Calculated properties

[r²SCAN+D4] Bi5Al3Br12 (space group R32): volume = 37.3 Å³/atom
[r2SCAN] ScMgGa (space group P4/nmm): volume = 20.3 Å³/atom
[r2SCAN] HoCu2Si2 (space group I4/mmm): volume = 15.4 Å³/atom
[PBEsol] Tl3Au4Te3 (space group P21/m): volume = 27.5 Å³/atom
[PBE] berlinite AlPO4 (space group P3121): volume = 13.8 Å³/atom; vs expt.: volume 12.88 Å³/atom (298 K, diffraction)
[HSEsol] Li2BaGeSe4 (space group I-42m): volume = 24.9 Å³/atom
[r2SCAN] Pb2ZnWO6 (space group R-3): volume = 12.8 Å³/atom
[r²SCAN+U] KCoMnF7 (space group Imma): volume = 14.3 Å³/atom
[r2SCAN] ZnMnTc2O6 (space group R3): volume = 10.8 Å³/atom
[PBE] KClO4 (space group P21/m): volume = 16.7 Å³/atom; vs expt.: KClO4 (Pnma): volume 14.80 Å³/atom (120 K, diffraction)
[r²SCAN+rVV10] RbPd2I4 (space group Pmmm): volume = 40.5 Å³/atom
[r2SCAN] Zr2MnCo4Sn (space group R-3m): volume = 14.7 Å³/atom
[r2SCAN] NaIO3 (space group Pnma): volume = 14.8 Å³/atom; vs expt.: volume 14.94 Å³/atom (diffraction)
[r²SCAN+rVV10] CaBiO2Br (space group Cmcm): volume = 19.4 Å³/atom
[PBE] CeIr2B (space group P6222): volume = 16.3 Å³/atom
[r2SCAN] double perovskite Cs2NaBiF6: volume = 19.2 Å³/atom; vs expt.: volume 19.40 Å³/atom (diffraction)